DFT results

Ag5BiF8 in C2/m, #12 / PBEsol / calculated band gap Eg: 1.38 eV
GeSi5 in P3m1, #156 / HSE06 / calculated band gap Eg: 1.13 eV
AlBN2 in P3m1, #156, +1% biaxial strain parallel to (0001) / PBEsol / calculated band gap Eg: 4.17 eV
Y4CSeS2 in P2/m, #10 / HSE06 / calculated band gap Eg: 0.00 eV
rhombohedral double perovskite Ba2BiSbO6, cell parameters taken from Sr2BiSbO6 / HISS / calculated band gap Eg: 3.75 eV
TeSe2 in R-3m / vdW-DF-C09 / calculated band gap Eg: 0.00 eV
Ti6BSb2 in P-62m / HSE06 / calculated band gap Eg: 0.00 eV
MgCd5Te6 in C222, #21, [010]–[001] shear strain: +1.5% / PBEsol / calculated band gap Eg: 0.88 eV
MgY2HfO6 in R3, #146 / r2SCAN / calculated band gap Eg: 5.39 eV
Sc2Zr2FeRuCo2 in I4mm, #107, +2.4% biaxial strain parallel to (001) / optB88-vdW / calculated band gap Eg: 0.00 eV
Cs2GeF2Cl4 in I4/mmm, +3% biaxial strain in the (001) plane, other dimensions held / DD-PBE0 / calculated band gap Eg: 7.05 eV
AuBiO2 in C2/m, #12 / DD-RSH-CAM+SOC / calculated band gap Eg: 2.13 eV
GaVO4 in I41/a, #88 / HISS / calculated band gap Eg: 4.92 eV
TaNbCo6 in P4/mmm, #123 / HSE12s+SOC / calculated band gap Eg: 0.00 eV
Ta3AsP2 in P-6m2, #187 / LDA / calculated band gap Eg: 0.00 eV
Sr2IrRuFe2Pb4 in C222, #21 / LDA / calculated band gap Eg: 0.00 eV
AgBO2 in C2/c / r2SCANh / calculated band gap Eg: 2.85 eV
BaCu2As2 in P4/nmm / HISS / calculated band gap Eg: 0.00 eV
Ti4ZrN4 in I4/m / HSEsol / calculated band gap Eg: 0.00 eV
FeCoNi2 in P4/mmm / HISS (remark: doubtful: it relaxed to a cell whose proportions differ from the given one's by over 8%) / calculated band gap Eg: 0.00 eV
MgInBr2Cl in P4/mmm, #123, under uniaxial strain of +3% in the [110] direction / revM11 / calculated band gap Eg: 8.29 eV
CsC2O2 in C2/m, +1.2% uniaxial strain along [010] / MS1 (remark: doubtful: it relaxed to a cell whose proportions differ from the given one's by over 8%) / calculated band gap Eg: 3.36 eV
WMo2STe3Se2 in Cm / RS-DDH / calculated band gap Eg: 1.35 eV
epsilon-InSe in P-6m2, #187, +2.4% biaxial strain parallel to (0001) / r2SCANh / calculated band gap Eg: 0.81 eV; vs experiment: unstrained InSe (P-6m2): band gap = 1.31 eV (4 K, near-band-edge photoluminescence peak)
CaTiSb2 in R3m / HSE06 / calculated band gap Eg: 0.00 eV
Sr3Ag2Mg2P4 in P-3m1, #164, (10-10) in-plane biaxial strain of +2%, no out-of-plane cell relaxation / HSE06 / calculated band gap Eg: 0.80 eV
Hf2S4Br3Cl in P1, #1 / HISS / calculated band gap Eg: 2.99 eV
BePbSb2 in I-42d / HSE06 / calculated band gap Eg: 0.00 eV
LaPd4Zn in Cmmm, #65, -3% biaxial strain parallel to (100) / HSE06 / calculated band gap Eg: 0.00 eV
BiInO3 in Cm, #8 / r2SCANh+SOC / calculated band gap Eg: 3.72 eV
TiHfZn4 in F-43m, #216 / HSE06 / calculated band gap Eg: 0.00 eV
TaVPt2Al2 in P-4m2, #115 / SCAN / calculated band gap Eg: 0.19 eV